[r2SCAN+rVV10] TaNbSn2Se6Te2 (P3m1): ρ_calc = 6.746 g/cm3, nearest-neighbor distance averaged over all atoms = 2.687 Å, unit cell dimension a = 3.718 Å, c = 51.01 Å, mean distance d_avg of the 6 nearest atoms from the Sn site = 2.687 Å
[DFT-r2SCAN] LuGe3 (Cmcm, no. 63): ρ_calc = 8.322 g/cm3, nearest-neighbor distance averaged over all atoms = 2.599 Å, unit cell dimension a = 3.958 Å, length of lattice vector b = 20.51 Å, c = 3.862 Å, mean distance d_avg of the 10 nearest atoms from the Lu site = 2.975 Å
[DFT-HSE06] LiCoSi2O6 (R3, no. 146): ρ_calc = 4.621 g/cm3, nearest-neighbor distance averaged over all atoms = 1.774 Å, unit cell dimension a = 4.666 Å, c = 12.47 Å, mean distance d_avg of the 6 nearest atoms from the Co site = 1.877 Å
[r2SCAN+rVV10] PbCl2-type SnCl2, P21/c before relaxation: ρ_calc = 4.029 g/cm3, nearest-neighbor distance averaged over all atoms = 2.680 Å, unit cell dimension a = 7.800 Å, length of lattice vector b = 4.326 Å, c = 9.264 Å, smallest separation between any tin atom and another atom = 2.644 Å; vs measured: density = 3.95 g/cm³ (given as specific gravity), a = 7.793, b = 4.43, c = 9.207 Å (diffraction, on the paper's own axes)
[DFT-r2SCAN] Y3Co3Ge (Cmcm, no. 63): ρ_calc = 6.646 g/cm3, nearest-neighbor distance averaged over all atoms = 2.553 Å, unit cell dimension a = 4.037 Å, c = 12.66 Å, mean distance d_avg of the 4 nearest atoms from the Ge site = 2.469 Å
[DFT-r2SCAN] Cd3S2Te (Immm): ρ_calc = 6.374 g/cm3, nearest-neighbor distance averaged over all atoms = 2.727 Å, unit cell dimension a = 3.983 Å, length of lattice vector b = 5.729 Å, c = 12.08 Å, mean distance d_avg of the 6 nearest atoms from the Cd site = 2.847 Å
[DFT-PBEsol] TiRuAs (P-62m, no. 189): ρ_calc = 8.443 g/cm3, nearest-neighbor distance averaged over all atoms = 2.517 Å, unit cell dimension a = 6.378 Å, c = 3.749 Å, mean distance d_avg of the 12 nearest atoms from the Ru site = 2.741 Å
[r2SCAN+rVV10] bulk Janus 2H-MoSSe: ρ_calc = 6.025 g/cm3, nearest-neighbor distance averaged over all atoms = 2.460 Å, unit cell dimension a = 3.242 Å, c = 12.54 Å, mean distance d_avg of the 6 nearest atoms from the Mo site = 2.485 Å
[rVV10] C2H9N4Se4P (Cc, no. 9): ρ_calc = 2.546 g/cm3, nearest-neighbor distance averaged over all atoms = 1.309 Å, unit cell dimension a = 7.922 Å, length of lattice vector b = 7.603 Å, c = 18.91 Å, conventional unit-cell parameter β = 93.12 deg
[DFT-r2SCAN] LaNi2GeSb (P4/nmm, no. 129): ρ_calc = 8.068 g/cm3, nearest-neighbor distance averaged over all atoms = 2.623 Å, unit cell dimension a = 4.318 Å, c = 9.951 Å, average first-shell bond length around the Ni site = 2.485 Å
[DFT-r2SCAN] Ag5Mg3 (C2/m, no. 12): ρ_calc = 7.147 g/cm3, nearest-neighbor distance averaged over all atoms = 2.866 Å, unit cell dimension a = 9.280 Å, length of lattice vector b = 4.000 Å, c = 8.553 Å, conventional unit-cell parameter β = 116.3 deg
[DFT-r2SCAN] Nb6V5Ni (Immm): ρ_calc = 7.798 g/cm3, nearest-neighbor distance averaged over all atoms = 2.652 Å, unit cell dimension a = 4.564 Å, length of lattice vector b = 6.283 Å, c = 12.94 Å, average first-shell bond length around the V site = 2.817 Å